| formula | space group | case | observed | theory | bulk modulus [GPa] |
|---|---|---|---|---|---|
| orthorhombic ZrTaNb2N4 | Pmm2 | - | - | SevenNet-l3i5 (machine-learned potential) | 293 |
| beta-silicon nitride | - | initially P63/m | bulk modulus = 234 GPa (β, ceramic, hot-pressed, textured) | BLYP | 220 |
| rhombohedral HfTa2Nb2C5 | R-3m | - | - | PET-MAD-S 1.6 (machine-learned potential) | 254 |
| RhAuCu2Zn4 | Pmmm | - | - | SevenNet-l3i5 (machine-learned potential) | 130 |
| rock-salt indium nitride | Fm-3m | - | bulk modulus = 170 GPa (rocksalt) | DFT (PBE) | 159 |
| rhombohedral In7GaAsSb7 | R3m | - | - | PET-OMat-S (machine-learned potential) | 39 |
| Sn3Pb3Si2 | P3m1 | - | - | SevenNet-l3i5 (machine-learned potential) | 40 |
| hexagonal ZnSe (zinc selenide) | P63mc | in the ZnS lattice | unstrained ZnSe (zincblende, F-43m): bulk modulus = 62 GPa (ultrasonic) | PET-OMat-S (machine-learned potential) | 110 |
| orthorhombic ZrTeO4 | Cmmm | - | - | MACE-MPA-0+D3(BJ) (machine-learned potential) | 173 |
| orthorhombic WMnZn | Ama2 | - | - | PET-OMat-S (machine-learned potential) | 188 |
| CsPbClBr2 | P4/mmm | - | - | PBE+D3 | 26 |
| tetragonal ordered Ti0.5Zr0.5C | P4/mmm | - | - | SevenNet-0 (machine-learned potential) | 251 |
| GaP (gallium phosphide) | - | - | bulk modulus = 88 GPa (zincblende) | PET-OMat-S (machine-learned potential) | 75 |
| monoclinic AgHgSbS3 | Cc | - | - | PET-OMAD-S (machine-learned potential) | 33 |
| hexagonal Zr4CdGeC2 | P-6m2 | - | - | PET-MAD-S 1.6 (machine-learned potential) | 118 |
| HfVSi2 | Pmmm | - | - | DFT (r2SCAN) | 145 |
| B3 zinc oxide | - | - | ZnO (wurtzite, P63mc): bulk modulus = 144 GPa (Voigt average from measured single-crystal stiffnesses) | DFT (PBE) | 130 |
| orthorhombic Ga3PAs2 | Imm2 | - | - | PET-OMAD-S (machine-learned potential) | 69 |
| cubic NbIr3 | Pm-3m | - | - | DFT (PBEsol) | 349 |
| monoclinic Mg2CdZnTe4 | Pm | - | - | MACE-MPA-0 (machine-learned potential) | 36 |
| orthorhombic ordered Na0.75Rb0.25F | Cmmm | - | - | PET-MAD-S 1.6 (machine-learned potential) | 42 |
| rhombohedral GaBPAs | R3m | - | - | PET-MAD-S 1.6 (machine-learned potential) | 98 |
| cubic Li2PtSb | F-43m | - | - | DFT (r2SCAN) | 89 |
| Cu (copper) | - | - | bulk modulus = 137.3 GPa (fcc, 300 K, resonant ultrasound spectroscopy) | DFT (LDA) | 201 |